DFT results

Within HSE06 hybrid DFT, Zn5Pb (R32, rhombohedral) is found to have a min. optical phonon freq. at Γ (imag. as negative) of 21.34 cm^-1. Ba2MgS3 (P-3m1) (on the lattice of Sr2MgS3) was studied in GGA-PBEsol, where its min. optical phonon freq. at Γ (imag. as negative) equals 83.24 cm^-1. Within PET-OMat-S (machine-learned potential), CuTi2As3 (P-4m2) (on the lattice of CuHf2As3) is found to have a min. optical phonon freq. at Γ (imag. as negative) of 62.77 cm^-1. Within PET-MAD-S 1.6 (machine-learned potential), InGaAl4N6 (P3m1, trigonal) is found to have a min. optical phonon freq. at Γ (imag. as negative) of 71.21 cm^-1, an average κ_L at 300 K of 92.01 W/(m·K), a κ_L (⊥ c, 300 K) of 118.6 W/(m·K), a c-axis lattice thermal conductivity at 300 K of 38.76 W/(m·K) and a Tr(κ_L)/3 at 300 K with zero isotopic mass variance of 94.27 W/(m·K). Hg2Zn2Se3Te (Cm, monoclinic) (+1.2% biaxial strain in the (001) plane) was studied in GGA-PBEsol, where its min. optical phonon freq. at Γ (imag. as negative) equals 23.96 cm^-1. Within GGA-PBEsol, wurtzite ZnS (P63mc) (+2.25% uniaxial strain along [1-100]) is found to have a min. optical phonon freq. at Γ (imag. as negative) of 67.67 cm^-1, an average κ_L at 300 K of 37.73 W/(m·K), a κ_L (⊥ c, 300 K) of 38.01 W/(m·K), a c-axis lattice thermal conductivity at 300 K of 37.16 W/(m·K) and a Tr(κ_L)/3 at 300 K with zero isotopic mass variance of 42.26 W/(m·K). Experiment gives ZnS (cubic, F-43m) a thermal conductivity of 27 W/(m K) (single crystal, undoped). Experiment gives unstrained ZnS (phase not stated) a thermal conductivity of 27 W/(m K) (grade ZnS(m)). Experiment gives unstrained ZnS (wurtzite, P63mc) a thermal conductivity of 27 W/(m K) (in the basal plane). Within r2SCAN meta-GGA, In2ScAl2N5 (R3m, rhombohedral) is found to have a min. optical phonon freq. at Γ (imag. as negative) of 58.25 cm^-1, a mean high-frequency relative permittivity of 5.760 and a n_avg (long-wavelength limit, mean over directions) of 2.400. Al2In2PAsSb2 (Cm) (-0.5% uniaxial strain along [100]) was studied in MACE-MPA-0 (machine-learned potential), where its min. optical phonon freq. at Γ (imag. as negative) equals 41.65 cm^-1. AgIn2AsS2 (I-4m2) was studied in MACE-MPA-0 (machine-learned potential), where its min. optical phonon freq. at Γ (imag. as negative) equals 44.78 cm^-1. BaZnOPo (P63mc, hexagonal) was studied in PET-MAD-S 1.6 (machine-learned potential), where its min. optical phonon freq. at Γ (imag. as negative) equals 36.34 cm^-1. Within HISS, Sc3AgAl2 (P4/mmm, tetragonal) (remark: doubtful: it relaxed to a cell whose proportions differ from the given one's by over 8%) is found to have a min. optical phonon freq. at Γ (imag. as negative) of 99.25 cm^-1. Within GGA-PBEsol, scheelite-type barium tungstate (-1% biaxial strain in the (001) plane) is found to have a min. optical phonon freq. at Γ (imag. as negative) of 56.47 cm^-1, a mean high-frequency relative permittivity of 3.565, a n_avg (long-wavelength limit, mean over directions) of 1.888 and a Δn (n_e − n_o) of 0.003. In the lab, unstrained BaWO4 (I41/a) shows a refractive index of 1.84. Within r2SCAN meta-GGA, SiGe3O8 (P-4) (+2.4% biaxial strain in the (001) plane, other dimensions held) is found to have a min. optical phonon freq. at Γ (imag. as negative) of 40.44 cm^-1. Hf2Sn (I4/mmm, tetragonal) was studied in HISS, where its min. optical phonon freq. at Γ (imag. as negative) equals 146.7 cm^-1. Within BEEF-vdW, Ir2PtNiAl2 (P4mm) is found to have a min. optical phonon freq. at Γ (imag. as negative) of 82.31 cm^-1. Hf5Cd (P4/mmm) (+1% uniaxial strain along [100]) was studied in SevenNet-l3i5 (machine-learned potential), where its min. optical phonon freq. at Γ (imag. as negative) equals 39.15 cm^-1.